Simulation summary

When Sn2Si3Ge5 (C2) (-2% uniaxial strain along [100]) is calculated with DFT (PBEsol), the calculated VBM–CBM gap is 0.17 eV.

We ran DFT-LDA on LiBiSeTe (Pmn21) and found that its calculated VBM–CBM gap is 0.72 eV.

When Si0.7Ge0.3 (alloy, amorphous) is measured, the optical gap is 1.5 eV (film, hydrogenated (a-SiGe:H), Tauc plot). When Ge₃Si₇ (Cm, no. 8) (+2% (100) biaxial strain) is calculated with PBE0@PBE, the calculated VBM–CBM gap is 1.47 eV.

When PbGe (F-43m) (at 4 GPa) is calculated with PW91, the calculated VBM–CBM gap is 0.00 eV.

When In₂GaAlO₆ (P-6m2, no. 187) (at 4 GPa) is calculated with HSE06@PBE, the calculated VBM–CBM gap is 3.88 eV.

Experiment gives Bi2Se3 (R-3m) a band gap of 0.27 eV (tetradymite, 298 K). When rhombohedral Bi₂Se₃ (R-3m, no. 166) is calculated with GW (G0W0@PBE), the calculated VBM–CBM gap is 0.41 eV.

When PtPdSi₂ (P2₁/m, no. 11) (under uniaxial strain of -0.5% in the [100] direction) is calculated with DFT (PBEsol), the calculated VBM–CBM gap is 0.00 eV.

We ran HSE06@PBE on InGa₅P₃As₃ (P3m1, no. 156) (at 1.5 GPa) and found that its calculated VBM–CBM gap is 1.36 eV.

When Fe₃Co₂Ni₂ (Cm, no. 8) is calculated with DFT (PBEsol), the calculated VBM–CBM gap is 0.00 eV.

We ran SCAN on Li₂MnV₃O₈ (P6₃mc, no. 186) and found that its calculated VBM–CBM gap is 0.26 eV.

Measurements on unstrained MgSnN2 (alloy, Fm-3m) find a band gap of 2.3 eV. When MgSnN₂ (P3m1, no. 156) ((0001) in-plane biaxial strain of -3%, no out-of-plane cell relaxation) is calculated with PBE+D3(BJ), the calculated VBM–CBM gap is 0.00 eV.

When B2NAs (Pm) is calculated with r2SCAN meta-GGA, the calculated VBM–CBM gap is 0.00 eV.

We ran HSE06 hybrid DFT on HfC (P6₃mc, no. 186) and found that its calculated VBM–CBM gap is 0.00 eV.

Measurements on unstrained MnSe (NaCl type, Fm-3m) find a band gap of 2.5 eV. When MnSe (I-4m2, no. 119) (-2.4% (110) biaxial strain) is calculated with DFT (PBE), the calculated VBM–CBM gap is 1.22 eV.

When Sb₂As₂Se₃Te₃ (Pm, no. 6) (under uniaxial strain of -1.2% in the [100] direction) is calculated with DFT-LDA (remark: doubtful: the gap is so narrow that the bands may be crossed or inverted), the calculated VBM–CBM gap is 0.13 eV.

We ran HSEsol on cubic double perovskite Ba₂CaOsO₆ (at 3 GPa) and found that its calculated VBM–CBM gap is 0.00 eV.

We ran PBE0@PBE on CaLaAlO4 (I4mm) (+3% biaxial strain in the (110) plane) and found that its calculated VBM–CBM gap is 5.53 eV.

We ran HSE06@PBE on Ge3Sn3N8 (P-6) and found that its calculated VBM–CBM gap is 1.99 eV.

We ran MS2 on ZrGeO₄ (Pmn2₁, no. 31) (-1.5% (100) biaxial strain) and found that its calculated VBM–CBM gap is 2.41 eV.

When Na₃CuO₂ (Ibam, no. 72) (-2.4% (001) biaxial strain) is calculated with PBE+D3, the calculated VBM–CBM gap is 1.51 eV.

We ran vdW-DF on CuAl4 (Ccce) and found that its calculated VBM–CBM gap is 0.00 eV.

Experimentally, SnTe (Fm-3m) has a band gap of 0.2 eV. When rock-salt SnTe is calculated with WC, the calculated VBM–CBM gap is 0.00 eV.

We ran DFT (PBEsol) on Na₃YCl₆ (Fm-3m, no. 225) and found that its calculated VBM–CBM gap is 3.89 eV.

Experimentally, Pb0.5Sr0.5TiO3 (alloy) has an optical gap of 3.55 eV (film). We ran RPBE on SrPbTi₂O₆ (P4/mmm, no. 123) ((001) in-plane biaxial strain of +2.4%, no out-of-plane cell relaxation) and found that its calculated VBM–CBM gap is 1.76 eV.